{"compound": "hexagonal Ni6Zn2Ge", "space_group": "P-62m, #189", "method": "PBEsol+DMFT", "largest persistent d-electron local moment in the paramagnet [μ_B]": 0.132, "largest instantaneous d-electron local moment [μ_B]": 0.977, "quasiparticle mass enhancement": 1.579}
{"compound": "fergusonite yttrium niobate", "space_group": "C2/c, #15", "method": "HSE06 hybrid DFT", "calculated width of the largest electronic gap close to EF [eV]": 5.138, "calculated energy of the lowest unoccupied state relative to the highest occupied state [eV]": 5.138, "experiment": "band gap 4.4 eV (transmittance)"}
{"compound": "V2TiMoO8", "space_group": "Cmm2", "method": "GGA-PBEsol", "electronic density of states near the Fermi level (within about 0.4 eV) [states/eV per atom]": 0.486, "spin polarization near EF [%]": 35.38, "largest single-site spin moment (m_max) [μ_B]": 1.033}
{"compound": "(110)-oriented orthorhombic SnGe5 surface", "space_group": "Cmc21, #36", "system": "12.3 Å slab, dangling bonds saturated with H", "method": "DFT-LDA", "E_vac − E_CBM [eV]": 3.80}
{"compound": "BeAg2GeS4", "space_group": "I-4", "system": "Bi substituting for Ge, 1 in 4", "method": "r2SCAN meta-GGA", "substitution energy E_sub [eV]": 1.65}
{"compound": "Rh3Pt", "space_group": "I4/mmm", "method": "HSEsol", "calculated band gap [eV]": 0.00}
{"compound": "monoclinic Ta3RuSe8", "space_group": "Cm, #8", "system": "neutral Ta_i, 24-atom supercell", "method": "HSE06 hybrid DFT", "electronic density of states near the Fermi level (within about 0.4 eV) [states/eV per atom]": 0.269}
{"compound": "GeS2", "space_group": "Pc", "system": "Sn substituting for Ge (site 1 of 6), 1 in 12", "method": "GGA-PBEsol", "lattice parameter along the a axis [Å]": 6.795, "b-axis lattice constant [Å]": 22.65, "length of lattice vector c [Å]": 6.911, "doped-site bond distance d_avg, averaged over the 4 nearest neighbours [Å]": 2.403, "volumetric strain based on volume per atom [%]": 2.364}